formula; symmetry; case; functional; remark; result; lab value
orthorhombic Fr2CdSe2; No. 72; neutral V_{Cd}, 30-atom cell; r2SCAN; -; "calculated widest DOS gap near the Fermi level EF 1.976 eV; calculated HOMO-LUMO gap 0.000 eV"; -
ZnSnGe2O7; C2; neutral Zn-on-Ge antisite, 33-atom cell; PBEsol; doubtful; calculated widest DOS gap near the Fermi level EF 1.845 eV; -
hexagonal Sr4OCl6; No. 186; neutral He_{i}, 44-atom cell; PBEsol; -; "calculated widest DOS gap near the Fermi level EF 4.774 eV; calculated HOMO-LUMO gap 4.774 eV"; -
cubic ordered KTa0.75Nb0.25O3; No. 229; neutral V_{O} (next to 2 Ta), 40-atom cell; r2SCAN+D3(BJ); doubtful: the moment doesn't fit the electron count, so bands are partly filled on this k-mesh; "calculated widest DOS gap near the Fermi level EF 1.532 eV; calculated HOMO-LUMO gap 0.000 eV"; -
monoclinic RbAgSe3; No. 15; S_{Se} (4-fold site), 1 in 18; HSEsol; -; "calculated widest DOS gap near the Fermi level EF 1.258 eV; calculated HOMO-LUMO gap 1.258 eV"; -
tetragonal NaGaTe2; No. 122; -; HSE06; -; "calculated widest DOS gap near the Fermi level EF 2.340 eV; calculated HOMO-LUMO gap 2.340 eV"; -
rhombohedral Th3N4; No. 166; P_{N} (3-fold site), 25% P; DSH; -; "calculated widest DOS gap near the Fermi level EF 2.135 eV; calculated HOMO-LUMO gap 2.135 eV"; undoped Th3N4 (R-3m): band gap 1.7 eV
trigonal ordered Cs0.5Rb0.5CdSb; No. 164; Sn_{Sb}, 1 in 8; HSE06; doubtful: the run may have ended in a false, metastable or unconverged electronic or spin state; "calculated widest DOS gap near the Fermi level EF 0.423 eV; calculated HOMO-LUMO gap 0.000 eV; net μ_spin per cell 0.000 Bohr magnetons; highest spin moment of any atom 0.000 Bohr magnetons"; -
double perovskite Sr2AlTaO6; Fm-3m; Bi substituting for Ta, 1 in 4; DD-RSH-CAM; -; "calculated widest DOS gap near the Fermi level EF 5.419 eV; calculated HOMO-LUMO gap 5.419 eV"; -
Mg2Ni3O8; C2/m; -; HSE06; -; "calculated widest DOS gap near the Fermi level EF 2.507 eV; calculated HOMO-LUMO gap 2.507 eV"; -
HgZn2SSe2; I-4m2; neutral S interstitial, 30-atom cell; WC; -; "calculated widest DOS gap near the Fermi level EF 0.584 eV; calculated HOMO-LUMO gap 0.584 eV"; -
rock-salt YN; Fm-3m; Sr substituting for Y, 12.5% Sr; TASK; -; "calculated widest DOS gap near the Fermi level EF 1.314 eV; calculated HOMO-LUMO gap 0.000 eV"; undoped YN (Fm-3m): band gap 1.5 eV